Calculated properties

Q: What does TASK give for O-site S ($\mathrm{S_{O}}$) in O6 Os1 Ru1 Sr1 (space group No. 149) (dopant: S, 16.7%) (remark: doubtful)?
A: The theoretical widest gap near the Fermi level is 0.425 eV and the theoretical gap between filled and empty levels is 0.425 eV.

Q: What does N12 give for La3AuGa3Ge2 (space group P-62m)?
A: The density of states within about 0.2 eV of the Fermi level is 0.532 states/eV per atom.

Q: What does r²SCAN+D3(BJ) give for a neutral Na vacancy in RbNaPtAs2 (space group C2/c) (30-atom cell, from the pure elements)?
A: The formation energy is 1.43 eV.

Task: estimate the r²SCAN+rVV10 result for Pb2 Se3 Sn1(100) (space group No. 65) (9.1 Å thick film) (remark: doubtful: it includes the strain energy of another functional's geometry).
Answer: surface energy 0.35 J/m2

Task: estimate the DFT-r2SCAN result for the (101) surface of WGe2 (space group I4/mmm) (9.2 Å film).
Answer: surface energy 1.54 J/m2

Task: estimate the DFT-PBEsol result for Ba3 Ca1 F8 O6 W2 (space group No. 1) (remark: doubtful).
Answer: hole mass (harmonic mean over directions) 4.618 m_e

Q: What does r²SCAN+rVV10 give for Au1 O1 Y1(100) (space group No. 129) (5.7 Å thick film)?
A: The electron affinity is 2.95 eV.

Task: estimate the DFT-r2SCAN result for Pt-site Ni ($\mathrm{Ni_{Pt}}$) in Ag1 Mo6 Pt1 (space group No. 200) (1 of 4 replaced).
Answer: density of states within about 0.4 eV of the Fermi level 0.897 states/eV per atom

Q: What does DFT (LDA) give for rock-salt InAs (space group Fm-3m)?
A: The density of states within about 0.4 eV of the Fermi level is 0.551 states/eV per atom.

Task: estimate the DFT-r2SCAN result for Cd substituting for Ta in TaMoN (space group P4/nmm) (1 in 8).
Answer: density of states within about 0.4 eV of the Fermi level 0.259 states/eV per atom

Task: estimate the rVV10 result for a neutral S vacancy defect ($\mathrm{Va_{S}}$) (next to 1 Mo and 2 Nb) in Mo1 Nb2 S8 V1 (space group No. 25) (periodic cell with 24 atoms).
Answer: density of states within about 0.4 eV of the Fermi level 0.486 states/eV per atom, spin polarisation near the Fermi level -17.95 %, net spin moment of the cell 4.23 μB and largest spin moment on one atom 0.999 μB

Q: What does DFT-r2SCAN give for a neutral S vacancy defect ($\mathrm{v_{S}}$) in Hg3 S2 Se2 Zn1 (space group No. 35) (32-atom cell, chemical potentials of the pure elements)?
A: The formation energy is 1.69 eV.

Task: estimate the DFT-PBEsol result for As2 Ga6 N1 Sb3 (space group No. 6).
Answer: formation energy -0.05 eV/atom

Task: estimate the SevenNet-l3i5 (machine-learned potential) result for HfAu5 (space group Cmmm).
Answer: lowest optical phonon at the zone centre (negative if imaginary) 42.05 cm⁻¹

Q: What does rVV10 give for Hf1 Mo1 Se8 Sn2 (space group No. 12) (remark: not the ground state)?
A: The volume is 25.8 Å³/atom.

Task: estimate the LDA (VWN) result for niobium (Nb).
Answer: density of states within about 0.4 eV of the Fermi level 1.463 states/eV per atom

Task: estimate the BEEF-vdW result for Au2 Ca1 Sr1 Zn2 (space group No. 164) (remark: doubtful: it includes the strain energy of another functional's geometry).
Answer: formation energy -0.58 eV/atom

Task: estimate the DFT-PBEsol result for NiAgAl2 (space group Fm-3m).
Answer: volume 13.7 Å³/atom

In experiments on undoped TiS3 (P21/m), the band gap is 1.07 eV (optical absorption).
Q: What does PBE0-1/3 give for Bi substituting for S (site 2 of 3) in TiS3 (space group P21/m) (1 in 24)?
A: The theoretical widest gap near the Fermi level is 1.467 eV, the theoretical gap between filled and empty levels is 1.467 eV, the net spin moment of the cell is 1 μB and the largest spin moment on one atom is 0.442 μB.

Task: estimate the PET-OMat-S (machine-learned potential) result for a neutral Au antisite on the Sn site ($\mathrm{Au_{Sn}}$) (site 4 of 4) in Au3 Cu5 Sn8 (space group No. 164) (48-atom cell, chemical potentials of the pure elements).
Answer: formation energy 0.10 eV

Q: What does MS-B86bl give for Al3 Cu1 Ru1 (space group No. 107)?
A: The density of states within about 0.4 eV of the Fermi level is 0.281 states/eV per atom.

Task: estimate the SG4 result for CaYS2 (space group C2/m).
Answer: density of states within about 0.4 eV of the Fermi level 0.331 states/eV per atom

Q: What does DFT-HSE06 give for Al2 Co1 Ni2 Ti1(010) (space group No. 65) (18.6 Å thick film)?
A: The work function is 4.96 eV.

Q: What does DFT (LDA) give for a neutral Se vacancy defect ($\mathrm{v_{Se}}$) in Ag2 Rb2 Se2 Te2 Zr1 (space group No. 5) (36-atom cell, chemical potentials of the pure elements) (remark: doubtful: it includes the strain energy of another functional's geometry)?
A: The formation energy is 3.43 eV.